{"compound": "Ni7Cu2", "space_group": "P-62m", "method": "hybrid DFT (HSE06)", "calculated electronic band gap [eV]": 0.00}
{"compound": "tetragonal Rb2AgLiTe2", "space_group": "#115", "method": "hybrid DFT (HSE06)", "calculated electronic band gap [eV]": 2.05}
{"compound": "rhombohedral Cs5CuAs2", "space_group": "#166", "method": "HSE12s", "calculated electronic band gap [eV]": 1.42}
{"compound": "Rb2RuI6", "space_group": "Fm-3m", "system": "(111) surface, 12.7 Å film", "method": "r2SCAN+rVV10", "remark": "doubtful: the run may have ended in a false, metastable or unconverged electronic or spin state", "calculated electronic band gap [eV]": 0.00}
{"compound": "tetragonal HfTiNi2Si2", "space_group": "#115", "method": "GW (G₀W₀@PBEsol)", "calculated electronic band gap [eV]": 1.08}
{"compound": "TiTaSi", "system": "(100) film, about 11 Å thick (on the ordered crystal's own axes), with Hf for the outermost Ti", "method": "DFT (PBEsol)", "calculated electronic band gap [eV]": 0.00}
{"compound": "hexagonal Bi", "space_group": "#194", "system": "(10-11) slab, slab thickness = 7.7 Å", "method": "DFT (LDA)", "calculated electronic band gap [eV]": 0.00, "experimental value": "Bi (phase not stated): band gap = 0.8 eV (monolayer, planar honeycomb bonded to SiC(0001), topologically nontrivial gap)"}
{"compound": "Sc4Pd2CuIn", "space_group": "R-3m", "system": "(10-10) surface, 4.1 Å film", "method": "HSE12", "calculated electronic band gap [eV]": 0.00}
{"compound": "YRhPO", "space_group": "P4/nmm", "system": "(101) surface, 10.5 Å film", "method": "hybrid DFT (HSE06)", "calculated electronic band gap [eV]": 0.00}
{"compound": "monoclinic Al3GaBP5", "space_group": "#8", "method": "HSE12", "calculated electronic band gap [eV]": 2.01}
{"compound": "SrMgAu", "space_group": "Pnma", "system": "(001) surface, 4.5 Å film", "method": "MS1", "calculated electronic band gap [eV]": 0.00}
{"compound": "monoclinic RbInTe", "space_group": "#11", "method": "DFT (PBEsol)", "calculated electronic band gap [eV]": 0.00}
{"compound": "BaMg2Au", "system": "(001) film, about 13 Å thick (on the ordered crystal's own axes), with Cd for the outermost Mg", "method": "DFT (r2SCAN)", "calculated electronic band gap [eV]": 0.00}
{"compound": "orthorhombic CuInTe2", "space_group": "#31", "system": "(100) slab, slab thickness = 6.6 Å", "method": "HISS+SOC", "calculated electronic band gap [eV]": 1.28, "experimental value": "CuInTe2 (I-42d): band gap = 0.97 eV (single crystal, 300 K, direct, n-type, In-annealed, optical absorption)"}
{"compound": "cubic Bi2Pd", "space_group": "#225", "system": "(110) slab, slab thickness = 11.9 Å", "method": "DFT (PBEsol)", "calculated electronic band gap [eV]": 0.00, "experimental value": "bulk Bi2Pd (α, C2/m): band gap = 0 eV (a metal, no gap)"}
{"compound": "monoclinic Zr2MoN3", "space_group": "#12", "system": "(100) slab, slab thickness = 5.7 Å", "method": "hybrid DFT (HSE06)", "calculated electronic band gap [eV]": 0.00}
{"compound": "orthorhombic ZrSSe", "space_group": "#36", "method": "vdW-DF-C09", "calculated electronic band gap [eV]": 0.68, "experimental value": "ZrSSe (P-3m1): band gap = 1.46 eV (single crystal, n-type, approximate)"}
{"compound": "monoclinic Ge5Se5S", "space_group": "#8", "method": "DFT (r2SCAN)", "calculated electronic band gap [eV]": 0.00}
{"compound": "orthorhombic Mg2La3Pt2AuIn", "space_group": "#38", "method": "hybrid DFT (HSE06)", "calculated electronic band gap [eV]": 0.00}
{"compound": "monoclinic LiVF6", "space_group": "#12", "method": "hybrid DFT (HSE06)", "calculated electronic band gap [eV]": 5.03}
{"compound": "orthorhombic BaPtNiAl5", "space_group": "#44", "system": "(100) slab, slab thickness = 10.3 Å", "method": "hybrid DFT (HSE06)", "calculated electronic band gap [eV]": 0.00}
{"compound": "Cu2ZnGeS2Se2", "space_group": "Pmn21", "system": "(010) surface, 13.2 Å film", "method": "DFT (PBEsol)", "calculated electronic band gap [eV]": 0.60, "experimental value": "Cu2ZnGeS2Se2 (alloy, I-4): band gap = 1.69 eV (film, external quantum efficiency edge)"}
{"compound": "monoclinic ordered InP0.5As0.5", "space_group": "#8", "system": "(010) slab, slab thickness = 4.2 Å", "method": "HSE12", "calculated electronic band gap [eV]": 2.54}
{"compound": "trigonal Na3InCl6", "system": "(0001) slab, slab thickness = 12.4 Å", "method": "HSE12s", "calculated electronic band gap [eV]": 5.55}